Simulation summary

Within PBE+D3(BJ), ZnSnF6 (Pm) (+2% biaxial strain in the (100) plane) is found to have a unit-cell edge length a of 4.175 Å, a lattice parameter b of 5.778 Å, a cell length c of 5.036 Å, a ρ_calc of 4.518 g/cc, an average nearest-neighbor distance of 1.953 Å and a distance from tin to the closest atom in its first coordination shell of 1.974 Å.
Within DFT (PBE), orthorhombic BaSr2Ti3O9 (barium strontium titanium oxide) (Cmmm) is found to have a unit-cell edge length a of 5.623 Å, a lattice parameter b of 16.84 Å, a cell length c of 3.971 Å, a ρ_calc of 5.300 g/cc and an average nearest-neighbor distance of 2.139 Å.
cubic Ba2ZrPbO6 (barium zirconium lead oxide) (Fm-3m) (-2% isotropic strain within the (111) plane) was studied in DFT (PBEsol), where its unit-cell edge length a equals 8.385 Å, its ρ_calc equals 7.545 g/cc, its average nearest-neighbor distance equals 2.239 Å, its distance from barium to the closest atom in its first coordination shell equals 2.928 Å, its maximum first-shell bond length around barium equals 3.013 Å and its (111) out-of-plane strain equals 1.700 %.
Within DFT (PBE), monoclinic LiCo2O4 (lithium cobalt oxide) (P2/m) (ε_[010] = +1.5%, uniaxial) is found to have a unit-cell edge length a of 4.842 Å, a lattice parameter b of 2.872 Å, a cell length c of 5.106 Å, a ρ_calc of 4.674 g/cc, an average nearest-neighbor distance of 1.928 Å and a distance from oxygen to the closest atom in its first coordination shell of 1.888 Å. As measured, LiCo2O4 (P2/m) has a = 4.865, b = 2.809, c = 5.063 Å (powder, diffraction, on the paper's own axes).
orthorhombic Fe4Co intermetallic (Fmmm) (ε_[100] = +3%, uniaxial) was studied in DFT (PBEsol), where its unit-cell edge length a equals 2.873 Å, its lattice parameter b equals 3.915 Å, its cell length c equals 19.56 Å, its ρ_calc equals 8.525 g/cc, its average nearest-neighbor distance equals 2.422 Å and its distance from cobalt to the closest atom in its first coordination shell equals 2.418 Å.
tetragonal Ba3ZrTi2O9 (barium zirconium titanium oxide) (P4mm) (-1.2% isotropic strain within the (001) plane) was studied in DFT (PBEsol), where its unit-cell edge length a equals 4.016 Å, its cell length c equals 12.37 Å, its ρ_calc equals 6.184 g/cc, its average nearest-neighbor distance equals 2.128 Å, its distance from barium to the closest atom in its first coordination shell equals 2.763 Å and its maximum first-shell bond length around barium equals 3.109 Å.
Within DFT (PBEsol), trigonal Al2GaP2As (P3m1) is found to have a unit-cell edge length a of 3.911 Å, a cell length c of 9.575 Å, a ρ_calc of 3.410 g/cc and an average nearest-neighbor distance of 2.378 Å.
Within DFT (PBE), monoclinic ordered PbSe0.125Te0.875 (C2/m) (ε_[010] = +0.8%, uniaxial) is found to have a unit-cell edge length a of 30.16 Å, a lattice parameter b of 4.650 Å, a cell length c of 7.978 Å, a ρ_calc of 7.837 g/cc, an average nearest-neighbor distance of 3.236 Å and a distance from lead to the closest atom in its first coordination shell of 3.155 Å.